Computed values

rhombohedral CsBrCl2 in R-3m; vdW-DF-cx; CBM effective mass: 1.03 m0
ScTiSnN in P-3m1; HSE12+SOC; calculated E_g: 0.00 eV
SeOF2 in P21/m, at 4 GPa; PBEsol+D3; lowest zone-centre optic mode frequency (negative when imaginary): 90.37 cm⁻¹
orthorhombic Ga4AlAs2Sb3 in Imm2; LDA; atomic volume: 25.5 A^3/atom
tetragonal Y-Ru-Ga compound YRuGa5 in P4/mmm; vdW-DF-C09; atomic volume: 18.0 A^3/atom
trigonal PtSeS in P3m1; r2SCAN+D3(BJ); D_calc: 8.615 g/cm3; mean nearest-neighbour distance: 2.441 Å; average nearest-neighbor distance around S (CN = 3): 2.420 Å; average nearest-neighbor distance around Se (CN = 3): 2.483 Å
monoclinic vanadium phosphide (VP2) in C2/m, +1.6% uniaxial strain along [001]; PET-MAD-S 1.6 (machine-learned potential); ΔE vs. the undeformed cell: 3.222 meV atom⁻¹; applied uniaxial stress (σ > 0 for tension): 4.761 GPa
rhombohedral lithium scandium tantalum oxide (LiSc2TaO6) in R3, +2.25% biaxial strain in the (0001) plane; WC; ΔE vs. the undeformed cell: 11.01 meV atom⁻¹; half-trace of the in-plane stress tensor (compression negative): 6.789 GPa
RhPtNiAl3 in P3m1, -3% biaxial strain in the (0001) plane; HISS; mean density of states in a window of roughly ±0.2 eV centred on E_F: 0.368 states/eV per atom
orthorhombic Li2SiS3 in Cmc21, at 8 GPa; r²SCAN (remark: doubtful: two programs disagree under PBEsol); lattice constant a: 11.05 Å; b: 6.404 Å; min. Li–1NN distance: 2.274 Å; vs measured: Li2SiS3 (Cmc21): a = 11.664, b = 6.735, c = 5.926 Å (300 K, powder X-ray diffraction, on the paper's own axes)
orthorhombic Nb-W compound NbW3 in Immm, at 4 GPa; LDA; calculated E_g: 0.00 eV
tetragonal AlB2As3 in I-4m2, at 2.5 GPa; HSE; calculated E_g (direct): 1.418 eV
Sc2TiGeN in P4/mmm; GGA-PBEsol; K_0: 137 GPa
InGa3Sb3As in Cm; r2SCAN+D4; mean density of states in a window of roughly ±0.2 eV centred on E_F: 0.019 states/eV per atom
tetragonal Cu-Ga-Zn compound CuGaZn in P4/nmm; r²SCAN; D_calc: 7.080 g/cm3; mean nearest-neighbour distance: 2.470 Å; lattice constant a: 4.013 Å; c-axis lattice parameter: 5.787 Å; average Zn-site bond length (4 nearest neighbors): 2.484 Å
orthorhombic scandium indium aluminum nitride (Sc2InAlN4) in Cmmm; LDA (remark: doubtful); static ε_r: 46.2